{"formula": "tetragonal GaZnZr4", "sg": "No. 97", "xc": "r²SCAN", "resistivity times mean free path, ρλ (along c) [10⁻¹⁶ Ω m²]": 10.39}
{"formula": "hexagonal Li3P", "sg": "P63/mmc", "xc": "GGA-PBEsol", "remark": "doubtful", "volume [Å³ per atom]": 14.3, "measured": "volume 14.63 Å³/atom (167 K, diffraction)"}
{"formula": "K2HgSiSe4", "sg": "I-42m", "xc": "mBJ", "hole mass (harmonic mean over directions) [m_e]": 1.426}
{"formula": "triclinic AlSnRbF6", "sg": "No. 1", "xc": "PET-MAD-S 1.6 (machine-learned potential)", "remark": "doubtful", "volume [Å³ per atom]": 15.6}
{"formula": "orthorhombic AlGaYLa", "sg": "No. 38", "xc": "r²SCAN", "electron-phonon coupling constant λ": 0.400, "electrons' mean free path at 300 K [nm]": 3.485}
{"formula": "monoclinic Bi3AuPt", "sg": "No. 11", "case": "lattice parameters set to NiAuBi3 values", "xc": "GGA-PBEsol", "density of states within about 0.2 eV of the Fermi level [states/eV per atom]": 0.430}
{"formula": "rhombohedral Bi2Au3K2Cs", "sg": "No. 166", "xc": "LAK", "mean electron mass [electron masses]": 0.26}
{"formula": "rhombohedral Pb2S3", "sg": "No. 166", "xc": "rev-vdW-DF2", "lowest optical phonon at the zone centre (negative if imaginary) [cm⁻¹]": 39.55}
{"formula": "orthorhombic LaSCl", "sg": "No. 62", "xc": "EV93", "mean electronic relative permittivity": 5.828, "long-wavelength refractive index (mean over directions)": 2.414}
{"formula": "monoclinic Ga2AlZr6C3", "sg": "No. 12", "xc": "GGA-PBEsol", "longitudinal speed of sound in a polycrystal [km/s]": 6.109, "transverse speed of sound in a polycrystal [km/s]": 3.495, "elastic Debye temperature [K]": 453.1}
{"formula": "tetragonal Hg4MgSe4Te", "sg": "No. 119", "case": "ε_biax = +2.4% in the (001) plane", "xc": "PET-OMat-S (machine-learned potential)", "lowest optical phonon at the zone centre (negative if imaginary) [cm⁻¹]": 20.70}
{"formula": "trigonal Cd2SrO3", "sg": "No. 164", "xc": "r²SCAN", "energy of formation [eV per atom]": -1.83}
{"formula": "tetragonal Zr2Si", "sg": "No. 140", "case": "ε_biax = +1.6% in the (001) plane", "xc": "mBEEF", "volume [Å³ per atom]": 19.6, "measured": "unstrained Zr2Si (I4/mcm): volume 19.29 Å³/atom (diffraction)"}
{"formula": "ScPtAl", "sg": "P-62m", "xc": "r²SCAN+SOC", "density of states within about 0.2 eV of the Fermi level [states/eV per atom]": 0.619}
{"formula": "orthorhombic Ta2O5", "sg": "No. 65", "case": "under +3.6% shear between [100] and [010]", "xc": "GGA-PBEsol", "energy relative to the unstrained cell [meV/atom]": 0.674, "shear stress [GPa]": 0.473}
{"formula": "hexagonal BiInPd", "sg": "No. 186", "xc": "r²SCAN", "density [g/cm³]": 9.742, "mean distance to the nearest neighbour [Å]": 2.766, "lattice constant a [Å]": 4.504, "lattice constant c [Å]": 8.350, "mean distance from the Pd site to its 7 nearest neighbours [Å]": 2.826}